Simulation summary

Compound  Symmetry  System  Functional  Remark  Result  expt.
B4AlPSb4  R3m  -  HISS  -  volume 18.2 Å³/atom  -
CsLiTeBr₅Cl  P1  -  HSE06  -  computed band gap 3.37 eV  -
Na₂SrSnBr₆  R3  cell parameters taken from Na₂CaSnBr₆  r2SCAN  -  lowest optical phonon at the zone centre (negative if imaginary) 44.09 cm⁻¹; mean electronic relative permittivity 3.436; long-wavelength refractive index (mean over directions) 1.854; birefringence (extraordinary less ordinary index) -0.009  -
ThTeF2  Pmmn  -  mBJ  doubtful  mean electron effective mass 2.37 m_e  -
SrLaO4  Cm  +0.75% biaxial strain in the (100) plane  r2SCAN  -  computed band gap 0.00 eV  -
cubic perovskite BaNbO₃  Pm-3m  -  HSE06  -  volume 13.6 Å³/atom  volume 13.18 Å³/atom (diffraction)
LaAgNiZn  R3m  -  WC  -  density of states within about 0.2 eV of the Fermi level 0.642 states/eV per atom; mean Fermi velocity 4.327 10⁵ m/s  -
Rb₂Li₄PSb  Pmm2  -  GW (G0W0 from r2SCAN)  -  computed smallest direct gap 1.693 eV  -